Simulation summary

| Crystal | Symmetry | Case | Functional | Result | experiment |
|---|---|---|---|---|---|
| ordered Ga0.6Al0.4Sb | C2, No. 5 | (100) slab, 9.7 Å slab | HSE06 | calculated smallest direct gap 1.114 eV | Ga0.6Al0.4Sb (alloy, F-43m): band gap 1.16 eV (300 K, cast ingot, p-type 8.6e17 to 2.8e18 cm-3, optical) |
| Ta8Ni3Pt | P422, No. 89 | - | PBEsol | density of states within about 0.4 eV of the Fermi level 0.863 states/eV per atom; shear modulus (Hill average) 96.57 GPa; Young's modulus (Hill average) 255.3 GPa; highest zone-centre vibration of the computed cell 347.1 cm⁻¹; energy of mixing from Ta2Ni and Ta2Pt in the I4/mcm structure -4.576 meV/atom; Poisson's ratio (Hill average) 0.322 | - |
| ZnSe | Cmc21 | - | MACE-MPA-0 (machine-learned potential) | volume 23.8 Å³/atom | ZnSe (F-43m): volume 22.76 Å³/atom (diffraction) |
| OsRu8As6 | R-3 | - | r2SCAN+SOC | density of states within about 0.4 eV of the Fermi level 0.659 states/eV per atom | - |